Simulation summary

Crystal & Symmetry & Case & Method & Result & measured \\
\hline
LaScOSe$_2$ & P4/nmm & - & PBEsol & formation energy per atom -2.40 eV atom⁻¹ & - \\
Rh$_4$Fe & R$\bar{3}$m & - & PBEsol & near-E$_F$ spin polarization -4.65 % & - \\
Sc$_3$Y$_2$Al$_2$N$_7$ & R3m & - & r2SCAN+D3(BJ)-ATM & volume 11.3 Å^3/atom & - \\
GaBiSe$_2$ & R$\bar{3}$m & - & MACE-MPA-0 (machine-learned potential) & bulk modulus B$_0$ 35 GPa & - \\
PtRh$_5$Al$_6$ & Cmmm & - & PET-OMat-S (machine-learned potential) & bulk modulus B$_0$ 188 GPa & - \\
Co$_2$AuCu$_2$In & P3m1 & at 16 GPa & PBEsol & electronic density of states near the Fermi level (within about 0.2 eV) 0.983 states/eV per atom; near-E$_F$ spin polarization -53.50 %; largest atomic spin magnetic moment 0.928 μB & - \\
carbon disulfide & Pnma & at 1 GPa & DD-RSH-CAM & calculated minimum direct energy gap 5.325 eV & - \\
rock-salt potassium hydride & - & - & PET-OMat-S (machine-learned potential) & polycrystalline longitudinal elastic wave velocity v$_l$ 4.356 km/s; v$_t$ (polycrystal) 2.691 km/s; Debye temperature from elastic constants 309.9 K & - \\
Ag$_2$CuPS$_4$ & C2 & - & MACE-MPA-0 (machine-learned potential) & volume 20.4 Å^3/atom & - \\
Ba$_2$MnMoO$_6$ & Fm$\bar{3}$m & at 10 GPa & r²SCAN & total magnetic moment per atom 0.47 μB per atom & - \\
IrRuRh4Ni2Al8 & Imm2 & - & SOGGA & volume 12.8 Å^3/atom & - \\
Sn$_5$Ge$_3$O$_8$ & I4mm & - & r²SCAN & calculated minimum direct energy gap 0.814 eV & - \\
Zn$_8$AlGa & C2/m & (001)-plane biaxial strain: -0.5% & LDA & electronic density of states near the Fermi level (within about 0.2 eV) 0.291 states/eV per atom & - \\
La2CoPtO6 & P21/c & no spin & PBEsol & lattice parameter a 5.499 Å; b-axis length 5.655 Å; unit-cell parameter c 9.446 Å; density 8.715 g cm⁻³; mean nearest-neighbour distance 2.046 Å & La2CoPtO6 (monoclinic double perovskite, P21/c): a = 5.571, b = 5.672, c = 7.888 Å (12 K, P21/n setting, neutron powder diffraction, on the paper's own axes) \\
TaSi$_3$C$_4$ & Amm2 & - & r²SCAN & calculated VBM–CBM gap 0.00 eV & - \\
SrPdFeAs2 & F222 & - & LDA & electronic density of states near the Fermi level (within about 0.4 eV) 0.620 states/eV per atom; largest atomic spin magnetic moment 2.084 μB & - \\